When Pt₃AgCd₂ (space group P4/mmm, #123) is calculated with MS2, the density of states within about 0.2 eV of the Fermi energy is 0.333 states/eV per atom.
We ran HSE06 on GaAl₂N₂As (space group P3m1, #156) (remark: doubtful: it includes the strain energy of another functional's geometry) and found that its heat of formation is -0.70 eV atom⁻¹.
We ran PBEsol on Cu₃Sn (space group P6₃/mmc, #194) (+2.4% equibiaxial strain in (11-20), other strain components zero) (remark: doubtful) and found that its density of states within about 0.2 eV of the Fermi energy is 0.294 states/eV per atom.
When BaCa3Pt6Cu2 (space group R3m) is calculated with r²SCAN+rVV10, the mean atomic volume is 18.5 Å^3/atom.
When CuMnO₂ (space group P-1, #2) is calculated with PET-OMat-S (machine-learned potential), the isotropic shear modulus μ (Hill approximation) is 48.15 GPa, the Hill-averaged Young's modulus is 126.6 GPa, the Hill-averaged Poisson ratio is 0.315, the polycrystalline longitudinal sound velocity is 5.881 km s⁻¹, the transverse elastic wave velocity in the polycrystal is 3.056 km s⁻¹ and the Debye temperature (elastic) is 443.3 K.
We ran PBEsol on TiW₂NbCo₈ (space group P3m1, #156) and found that its density of states within about 0.4 eV of the Fermi energy is 1.471 states/eV per atom, its spin polarisation in the vicinity of the Fermi level is -3.08 % and its maximum atom-resolved spin moment is 0.428 μB.
We ran GAM on Ni9AlSn2 (space group I4/mmm) (I4/mmm order with 67% unlike pairs) and found that its net magnetization is 0.06 μ_B/atom.
When RuN3O3I (space group P63mc) is calculated with rVV10, the c11 is 17.71 GPa, the c12 is 6.16 GPa, the c13 is 4.70 GPa, the c33 is 24.37 GPa and the c44 is -1.26 GPa.
We ran PBEsol on Ge₃Si₂C (space group P3m1, #156) and found that its mean atomic volume is 17.9 Å^3/atom.
When Zr₅Zn₂C₃ (space group R-3m, #166) is calculated with r2SCAN, the a is 3.325 angstrom, the c-axis length is 51.16 angstrom, the density is 6.333 g/cm^3 and the mean nearest-neighbour distance is 2.435 angstrom.
When ZnSe (F-43m) is measured, the volume is 22.76 Å³/atom (diffraction). When zinc monoselenide (ZnSe) (space group P6₃/mmc, #194) is calculated with r2SCAN, the mean atomic volume is 23.1 Å^3/atom.
When RbLiCuAs (space group P2₁/m, #11) (ε_biax = +2% in the (001) plane) is calculated with PBEsol, the hole eff. mass (directional harmonic avg.) is 0.441 m0, the energy difference ΔE with respect to the unstrained lattice is 2.883 meV atom⁻¹ and the average in-plane normal stress (+ tensile, − compressive) is 0.921 GPa.